DFT results

Task: estimate the MACE-MPA-0 (machine-learned potential) result for CaFe2P2 (space group I4/mmm) (remark: doubtful: it relaxed to a cell whose proportions differ from the given one's by over 8%).
Answer: volume 14.8 Å³/atom
In the lab, CaFe2P2 (I4/mmm) shows a volume of 14.84 Å³/atom (diffraction).

Task: estimate the optB86b-vdW result for the (010) facet of InGa3N4 (space group Cm) (8.2 Å film).
Answer: ionization potential 5.78 eV

Task: estimate the MACE-MPA-0 (machine-learned potential) result for In6AlGaP8 (space group Pm).
Answer: longitudinal speed of sound in a polycrystal 5.137 km/s, transverse speed of sound in a polycrystal 2.691 km/s and elastic Debye temperature 305.6 K

Task: estimate the PBEsol result for a neutral vacancy on the Se sublattice (V_Se) in Zn2SeTe (space group R3m) (28-atom cell, from the pure elements).
Answer: formation energy 3.28 eV

Q: What does SevenNet-l3i5 (machine-learned potential) give for the (110) facet of CsCl-type ScCu (18.5 Å film)?
A: The surface energy is 0.92 J/m2.

Task: estimate the PBE result for In5GaAl2P6As2 (space group Cm).
Answer: volume 24.9 Å³/atom

Q: What does PBEsol give for a neutral Cd-on-Zn antisite in CdHg2ZnTe4 (space group I-4) (32-atom cell)?
A: The mean outward shift of the defect site's first shell of neighbours is 0.143 Å and the largest shift of a host atom is 0.146 Å.

Q: What does PBE+D3(BJ) give for a vanadium-for-Mo substitution (next to 3 S and 3 Se) in W2Mo2S7Se (space group P3m1) (16.7% V) (remark: doubtful)?
A: The net spin moment of the cell is 0.234 μB and the largest spin moment on one atom is 0.105 μB.

Q: What does PBEsol give for the (010) facet of NiGe (space group Pmmn) (5.0 Å film)?
A: The density of states within about 0.2 eV of the Fermi level is 0.423 states/eV per atom.

Q: What does PBEsol give for a W-for-Ti substitution (W_Ti) in Hf3TiAl2C2 (space group P3m1) (1 in 4) (remark: doubtful)?
A: The substitution energy is 0.75 eV.

Q: What does PBEsol give for a C-for-N substitution (C_N) (next to 4 Ta and 2 W) in TaWN2 (space group Pmm2) (1 in 16)?
A: The substitution energy is 0.34 eV.

Q: What does PBEsol give for Sn2Pb6Se5S3 (space group Pm)?
A: The density is 7.624 g/cm³, the mean distance to the nearest neighbour is 2.937 Å, the lattice constant a is 8.448 Å, the lattice constant b is 4.223 Å, the lattice constant c is 12.04 Å and the β of the conventional cell is 90.00 °.

Task: estimate the RPBE result for the (100) surface of Ru2Ir (space group Immm) (8.1 Å film).
Answer: density of states within about 0.2 eV of the Fermi level 1.415 states/eV per atom

Task: estimate the PBEsol result for a N-for-O substitution (N_O) (site 2 of 6) in MgZn5O6 (space group P3m1) (1 in 18).
Answer: substitution energy 4.40 eV

Q: What does PBEsol give for a neutral Pt-on-Si antisite (6-fold site) in Pt2Si3 (space group P63/mmc) (30-atom cell)?
A: The density of states within about 0.4 eV of the Fermi level is 0.308 states/eV per atom.

Task: estimate the LDA result for the (010) facet of orthorhombic WP2 (11.1 Å film).
Answer: work function 5.10 eV

Q: What does HSE06@PBE give for the (0001) surface of α-quartz GeO2 (space group P3221) (7.5 Å film)?
A: The computed band gap is 4.75 eV.
Experiment gives bulk GeO2 (hexagonal, quartz type, P3121) a band gap of 6.6 eV.

Task: estimate the PBEsol result for Li4ZnCdCl8 (space group F-43m).
Answer: volume 20.2 Å³/atom

Q: What does PBE give for Al4AsP2Sb (space group Cm)?
A: The shear modulus (Hill average) is 39.54 GPa, the Young's modulus (Hill average) is 99.44 GPa, the highest zone-centre vibration of the computed cell is 414.7 cm⁻¹ and the energy of mixing from Al4As3Sb and Al4P3Sb in the Cm structure is -1.391 meV/atom.

Q: What does PBEsol give for the (001) facet of γ-SnF2 (space group P41212) (8.2 Å film)?
A: The ionization potential is 5.80 eV.

Q: What does RPBE give for the (100) facet of HfSnS4 (space group P21) (18.6 Å film)?
A: The computed smallest direct gap is 0.649 eV.

Q: What does SCAN give for a Cd-for-Ni substitution (Cd_Ni) in cubic perovskite KNiF3 (1 in 6)?
A: The net spin moment of the cell is 2 μB and the largest spin moment on one atom is 1.746 μB.

Q: What does PBEsol give for the (111) facet of Ta3Cu (space group Pm-3m) (9.3 Å film)?
A: The density of states within about 0.2 eV of the Fermi level is 1.244 states/eV per atom.

Q: What does PBE+D3(BJ) give for a Sn-for-Al substitution (Sn_Al) in AlPS4 (space group P-42c) (1 in 4)?
A: The net spin moment of the cell is 0.998 μB and the largest spin moment on one atom is 0.201 μB.